At the HSE06 hybrid DFT level, SiPN3 (Cc, No. 9) shows a theoretical band gap of 5.75 eV. According to r2SCAN+U+rVV10, CuMnBr4 (I-4, No. 82) has a density of 4.20 g/cm³ and an energy above competing phases of 92 meV/atom. At the DFT (PBEsol) level, Sm2Mg3Hg (R-3m) shows a PBEsol gap of the bands other than f, at the valence in the Hubbard-I limit of 0.0 eV. According to DFT (PBE), Ta2MnCo4Ir (P4/mmm) has a formation energy of -0.27 eV/atom. According to r2SCAN meta-GGA, YbSb2O4Cl (P21/c, No. 14) has a volume of 16.2 Å³/atom. At the DD-r2SCANH with spin-orbit coupling level, wolframite-type GaTaO4 (P2/c) shows a theoretical band gap of 5.98 eV. Experimentally, it has a band gap of 4.61 eV (powder, diffuse reflectance). According to DFT (PBE), monoclinic Ga2Se3 has a net magnetic moment of 0.00 μB/atom. At the r2SCAN meta-GGA level, Sc3Ni2PdAl3 (P-62m, No. 189) shows a net magnetic moment of 0.00 μB/atom. According to r2SCAN meta-GGA, ordered Rb0.5K0.5O (P-62m, No. 189) has a density of 3.37 g/cm³, an energy above competing phases of 19 meV/atom and a cohesive energy of 2.95 eV/atom. According to r2SCAN+rVV10, ScV3O6 (R3, No. 146) has a net magnetic moment of 0.00 μB/atom. At the r2SCAN+rVV10 level, YPaO4 (I41/amd, No. 141) shows a bulk modulus of 214 GPa. According to r2SCAN meta-GGA, RbPbSb (Imm2, No. 44) has an electronic permittivity of 17.45. At the DFT (PBE) level, YTe (P63/mmc, No. 194) shows a formation energy of -1.36 eV/atom. According to DFT (PBE), MgMnN2 (Fd-3m, No. 227) has a largest atomic moment of 2.38 μB, a magnetisation of 0.00 T and a lead of parallel spins over the best other order of -55 meV per magnetic atom. At the HSE06 hybrid DFT level, Rb2SrP4O12 (I-4, No. 82) shows a theoretical band gap of 7.47 eV. At the r2SCAN meta-GGA level, Ta3Ni20B6 (Fm-3m, No. 225) shows a formation energy of -0.38 eV/atom.